{"formula": "zinc-blende InAs", "xc": "PBE0", "TO(Γ) frequency [cm^-1]": 215, "expt.": "zone-centre TO phonon 218 cm⁻¹ (300 K, Raman)"}
{"formula": "KYbSiS4", "sg": "P21", "xc": "SCAN", "Yb spin moment [Bohr magnetons]": 0.71}
{"formula": "NiLa3", "sg": "Pnma", "xc": "AM05", "formation energy [eV atom⁻¹]": -0.15, "expt.": "formation enthalpy -52.1 kJ/mol, or -0.135 eV/atom"}
{"formula": "SnSr2Se5", "sg": "P21212", "xc": "PBE", "unit-cell edge length a [angstrom]": 12.239, "b lattice parameter [angstrom]": 16.797, "cell parameter along the c axis [angstrom]": 8.741, "expt.": "a = 12.057, b = 16.583, c = 8.639 Å (293 K, diffraction, on the paper's own axes)"}
{"formula": "ReK2H9", "sg": "P-62m", "xc": "rVV10", "calculated min. direct gap [eV]": 5.07}
{"formula": "SrHI3O9", "sg": "P21/c", "case": "geometry: r2SCAN", "xc": "DD-RSH-CAM with spin-orbit coupling", "calculated VBM–CBM gap [eV]": 6.02}
{"formula": "MnAl2O4 spinel", "sg": "Fd-3m", "xc": "rev-vdW-DF2", "K_0 [GPa]": 186, "expt.": "bulk modulus 200 GPa (single crystal, Brillouin scattering)"}
{"formula": "face-centered cubic Pt", "xc": "HSEsol", "cell volume per atom [Å^3/atom]": 14.9, "expt.": "volume 15.08 Å³/atom (diffraction)"}